First-principles data

alpha-GeSe, 2D sheet, 3 layers by DFT (LDA) => electron affinity (EA) 4.08 eV [experimental value: GeSe (Pnma): electron affinity = 4.27 eV (ionisation energy less the band gap)]
HfO2, slab model of the (001) surface, about 10 Å thick, with Se for the outermost O by DFT-PBE => electron affinity (EA) 4.53 eV
AgLi3Cl3Br (100) surface (I4mm, No. 107), 5.2 Å film by HSE03 => electron affinity (EA) 2.75 eV
Si3C (100) surface (Pmn21, No. 31), 10.0 Å film by PW91 => electron affinity (EA) 4.41 eV